Sr2NI (R-3m) / r²SCAN+rVV10 / electron density-of-states effective mass 1.24 m0 / effective electron mass mn* in the direction of lowest mass 0.48 m0 / electron effective mass in the heaviest direction 0.57 m0 / vertical energy gap from the conduction band edge to the next band up 1.33 eV / hole density-of-states effective mass 23.04 m0 / minimum eigenvalue of the hole effective-mass tensor 7.50 m0
Cu1 O1 P1 Th1 (No. 129) / DFT (r2SCAN) / decomposition energy (negative if stable) -47 meV per atom / DOS at the Fermi level 0.03 per eV per atom
H1 Sc1 Te1 (No. 187) / DFT (r2SCAN) / net magnetization 0.00 μ_B/atom
Cs2 Ge3 Os3 (No. 187) / the learned potential PET-MAD, at its own relaxed structure and not DFT's / MLIP-relaxed volume 26.97 Å3/atom / MLIP formation energy (MLIP-relaxed structures) 0.021 eV/atom / energy relative to competing phases from a machine-learning potential at its own optimized geometries 197 meV per atom
Ge3 Ir2 Se3 (No. 148) / r²SCAN+rVV10 / electron density-of-states effective mass 0.97 m0 / effective electron mass mn* in the direction of lowest mass 0.32 m0 / electron effective mass in the heaviest direction 0.53 m0 / vertical energy gap from the conduction band edge to the next band up 0.00 eV / hole density-of-states effective mass 0.07 m0 / minimum eigenvalue of the hole effective-mass tensor 0.08 m0
Ga3Al2SbAs4 (Cm) / r²SCAN+rVV10 / net magnetization 0.00 μ_B/atom
CuAg3Al9 (I4mm) / r²SCAN+rVV10 / formation energy per atom -0.03 eV/atom
Os1 P1 Zr1 (No. 189) / linear response in PBEsol / electron-phonon coupling parameter λel-ph 1.85
Cd2 K2 P1 Sn1 (No. 99) / DFT-PBEsol / room-temperature resistivity 33.2 micro-ohm cm
Ce1 H2 Li1 N1 (No. 63) / r²SCAN+rVV10 / formation energy per atom -0.85 eV/atom
B2 C1 Ti2 (No. 194) / DFT (r2SCAN) / phonon-limited resistivity at 300 K along the most conductive direction (r2SCAN) 7.45 micro-ohm cm / resistivity anisotropy ρ_max/ρ_min (r2SCAN) 1.33 / electrical resistivity due to phonon scattering at 77 K, calculated with Ziman's formula and the r2SCAN functional 0.24 micro-ohm cm / temperature coefficient of resistivity (TCR) due to electron-phonon scattering at 300 K, calculated with r2SCAN 0.554 % per K / Drude relaxation time at 300 K (r2SCAN) 49.7 fs / r2SCAN plasma frequency 3.32 eV
Ba3 Bi2 Pd2 S1 (No. 63) / r²SCAN, from the Fermi surface / average Drude plasma frequency 2.16 eV
Ga4 Mg1 N4 (No. 160) / a calculation of effective masses (r²SCAN on HSE06's structure, without spin-orbit coupling) / r²SCAN mean hole effective mass mh* 3.13 m0 / electron density-of-states effective mass 0.18 m0 / effective electron mass mn* in the direction of lowest mass 0.15 m0 / electron effective mass in the heaviest direction 0.21 m0 / vertical energy gap from the conduction band edge to the next band up 1.59 eV / hole density-of-states effective mass 6.47 m0
Li2CdGeTe4 (I-42m) / strained cells' stresses (r²SCAN+rVV10) / longitudinal modulus M passed to AMSET 46 GPa
K1 Pt1 Rb1 Te2 (No. 44) / DFT (r2SCAN) / high-frequency dielectric constant ε∞ (r2SCAN) 6.30
MnMoN2 (Pbcm) / DFT (r2SCAN) / formation energy per atom -0.64 eV/atom
InPb2Te (R-3m) / DFT-PBE / net magnetization 0.00 μ_B/atom
F4 Ge1 Sn1 (No. 4) / r²SCAN+rVV10 / net magnetization 0.00 μ_B/atom
Ag1 Li1 Te1 (No. 216) / hybrid DFT (HSE06) / theoretical minimum direct band gap 1.61 eV / ρ 5.56 g/cm^3 / decomposition energy (negative if stable) -16 meV per atom
C1 O6 Se1 Sr2 (No. 11) / DFT (r2SCAN) / net magnetization 0.00 μ_B/atom
N1 Nb2 S2 (No. 164) / DFT (r2SCAN) / current spin polarization P (majority minus minority) 0.0 % / minimum directional plasma frequency 0.91 eV / largest principal value of the plasma frequency tensor 4.75 eV / product of bulk resistivity and electron mean free path 18.0 10⁻¹⁶ Ω m² / minimum ρλ over the transport axes 12.3 10⁻¹⁶ Ω m² / (ρλ)_max (worst axis) 228.8 10⁻¹⁶ Ω m²
ZnNBr2 (P2/m) / r²SCAN+D4 / ρ 3.34 g/cm^3 / decomposition energy (negative if stable) 154 meV per atom
MgF2 (Pa-3) / hybrid DFT (HSE06) (remark: without LO-TO splitting) / highest phonon wavenumber at q = 0 (without LO–TO splitting) 459 cm-1 [expt.: MgF2 (P42/mnm): highest zone-centre phonon = 515 cm⁻¹ (polarized Raman scattering at room temperature)]
Pa1 Re2 (No. 141) / DFT (r2SCAN) / formation energy per atom -0.18 eV/atom